## zincblende CdS (F-43m)
MS2 results
isotropic shear modulus: 17.0 GPa
isotropic Young's modulus: 46.6 GPa
isotropic Poisson's ratio: 0.371
elastic constant C11: 72.6 GPa
elastic constant C12: 54.0 GPa
elastic constant C13: 54.0 GPa
measured: CdS (P63mc): shear modulus 15 GPa; CdS (hexagonal, P63mc): Young's modulus 42 GPa (polycrystal, 293 K), Poisson's ratio 0.38 (293 K, polycrystal average from single-crystal data)

## CuCrO2 (R-3m)
AM05 results
isotropic shear modulus: 49.5 GPa
isotropic Young's modulus: 134 GPa
isotropic Poisson's ratio: 0.354
elastic constant C11: 179 GPa
elastic constant C12: 74.9 GPa
elastic constant C13: 157 GPa
measured: C11 242 GPa (experimental value quoted from Aktas et al.)

## cubic Mg<sub>2</sub>Si (Fm-3m)
RPBE results
isotropic shear modulus: 44.1 GPa
isotropic Young's modulus: 103 GPa
isotropic Poisson's ratio: 0.168
elastic constant C11: 113 GPa
elastic constant C12: 21.2 GPa
elastic constant C13: 21.2 GPa
measured: shear modulus 47.6 GPa (single crystal, isotropic average of measured single-crystal elastic constants), Young's modulus 120 GPa (antifluorite), Poisson's ratio 0.18, C11 121 GPa, C12 22 GPa (300 K)

## perovskite ZnKF<sub>3</sub> (Pm-3m)
BEEF-vdW results
isotropic shear modulus: 32.3 GPa
isotropic Young's modulus: 83.2 GPa
isotropic Poisson's ratio: 0.287
elastic constant C11: 105 GPa
elastic constant C12: 44.9 GPa
elastic constant C13: 44.9 GPa
measured: shear modulus 39.2 GPa (Voigt average of measured elastic constants), Poisson's ratio 0.289 (cubic perovskite, 295 K, Hill average of measured single-crystal elastic constants, ultrasonic pulse), C11 134.5 GPa, C12 52.7 GPa